Computed values

r²SCAN run on AgCuLaZn₃ (P-6m2, #187) finished: ΔHf = -0.29 eV atom⁻¹
r2SCAN+rVV10 run on Bi3ScSe3Te3 (R3m) finished: ΔHf = -0.63 eV atom⁻¹
PET-OMat-S (machine-learned potential) run on Mn2Bi (P4/nmm) (remark: not the ground state) finished: ΔHf = 0.32 eV atom⁻¹
PBEsol run on Al₂B₂GaN₅ (Imm2, #44) finished: ΔHf = -0.96 eV atom⁻¹
WC run on Au2SbTe (P-6m2) finished: ΔHf = 0.01 eV atom⁻¹
BLYP run on Ir₂Nb (I4/mmm, #139) finished: ΔHf = -0.28 eV atom⁻¹
optB88-vdW run on RhW₄ (I4/m, #87) finished: ΔHf = 0.14 eV atom⁻¹
PBEsol run on Br₆CaCdCs₂ (Fm-3m, #225) finished: ΔHf = -1.74 eV atom⁻¹
r²SCAN run on Cs2NaLiTeSe (I212121) finished: ΔHf = -1.28 eV atom⁻¹
MS-PBEl run on Pt₃Ta₄ (P6/mmm, #191) finished: ΔHf = -0.55 eV atom⁻¹
PBEsol run on Ba₂CsO₅Ta (Immm, #71) finished: ΔHf = -2.76 eV atom⁻¹
PBEsol run on Cu₂MgSr (P6₃/mmc, #194) finished: ΔHf = -0.04 eV atom⁻¹
HSE06 run on MgCdNb2S7 (C2) finished: ΔHf = -0.87 eV atom⁻¹
r2SCAN+D3(BJ)-ATM run on InNSc₂Y (P4/mmm, #123) finished: ΔHf = -1.26 eV atom⁻¹
r²SCAN run on Sc4BiSb3Te4 (I4mm) finished: ΔHf = -0.92 eV atom⁻¹
LDA run on BeMgTe₃Zn (P3m1, #156) finished: ΔHf = -0.48 eV atom⁻¹
HSE06 run on Au₃Cr (Pm-3m, #221) (remark: doubtful: it includes the strain energy of another functional's geometry) finished: ΔHf = -0.12 eV atom⁻¹
AM05 run on MoNbTaW (F-43m, #216) finished: ΔHf = -0.11 eV atom⁻¹
PBEsol run on CTaZr (P3m1, #156) finished: ΔHf = -0.60 eV atom⁻¹
r²SCAN run on Cl₂H₄MgO₂ (C2/m, #12) finished: ΔHf = -1.47 eV atom⁻¹; vs observed: formation enthalpy -1280 kJ/mol (298.15 K, solution calorimetry)
MACE-MPA-0 (machine-learned potential) run on Ag₄InO₈Y₃ (R-3m, #166) finished: ΔHf = -2.07 eV atom⁻¹
SCAN run on Li2SnI4 (C2/m) finished: ΔHf = -1.11 eV atom⁻¹
LDA run on chalcopyrite AuInTe₂ finished: ΔHf = -0.18 eV atom⁻¹
HSE06 run on Al₄BaSr (Imm2, #44) (remark: doubtful: it includes the strain energy of another functional's geometry) finished: ΔHf = -0.29 eV atom⁻¹
LDA run on GePtRh (F-43m, #216) finished: ΔHf = -0.35 eV atom⁻¹
r2SCAN-L run on Al₂Pd₃ (I4/mmm, #139) (remark: doubtful: it includes the strain energy of another functional's geometry) finished: ΔHf = -0.78 eV atom⁻¹
PBEsol run on Co₂SiSn₃ (Pn-3m, #224) finished: ΔHf = -0.11 eV atom⁻¹
BEEF-vdW run on GeN₂Sn (I-42d, #122) finished: ΔHf = 0.36 eV atom⁻¹
rSCAN run on S₄Se₂Ti₃ (P3m1, #156) (remark: doubtful: it includes the strain energy of another functional's geometry) finished: ΔHf = -1.43 eV atom⁻¹
PET-OMAD-S (machine-learned potential) run on Mg2La2CuAgP4 (Cm) finished: ΔHf = -0.92 eV atom⁻¹
HSE06 run on bismuth antimonate (BiSbO₄) (I4₁/a, #88) finished: ΔHf = -1.22 eV atom⁻¹
MACE-MPA-0 (machine-learned potential) run on Ag₂O₇P₂ (C2/m, #12) finished: ΔHf = -1.57 eV atom⁻¹